DFT results

Calculations on tetragonal YbMn2Ge2 (I4/mmm) (+1.6% biaxial strain in the (001) plane, other dimensions held) with PET-OMat-S (machine-learned potential) (remark: not the ground state) yield a strain energy of 6.310 meV/atom and a mean in-plane normal stress in the tension-positive convention of 3.661 GPa.

Calculations on rhombohedral YAgO3 (R-3c) with WC yield an atomic volume of 12.3 Å^3/atom.

Calculations on trigonal MgYRh2Sn2 (P-3m1) (on the lattice of MgYRh2Ge2) with MACE-MPA-0 (machine-learned potential) yield an elastic modulus C44 of 72.70 GPa, a polycrystalline Poisson's ratio ν (Hill average) of 0.358, an aggregate compressional wave velocity V_P of 5.327 km/s, a v_t (polycrystal) of 2.505 km/s and a θ_D from the mean sound velocity of 320.6 K.

Calculations on trigonal SrCu2SnSb2 (P-3m1) with HSE06 yield a theoretical band gap of 0.00 eV.

With r2SCAN+rVV10, we obtain for triclinic WSI4 (P-1) a median of the energy distribution of optical transitions of 2.177 eV.

Calculations on tetragonal chromium monotelluride (I-4m2) with HSE06 (remark: not the ground state) yield a total magnetic moment per atom of 0.00 μB/atom. Measurements on CrTe (P63/mmc) find a saturation moment per atom of 1.2 μB (extrapolated to 0 K).

Calculations on trigonal AgHf2N3 (P-3m1) (on the lattice of NaHf2N3) with HSE06 yield a theoretical band gap of 2.94 eV.

Calculations on antifluorite rubidium monoxide (Fm-3m) (at 1 GPa) with PBEsol yield an atomic volume of 24.1 Å^3/atom. Measurements on Rb2O (Fm-3m) at ambient pressure find a volume of 25.52 Å³/atom (diffraction).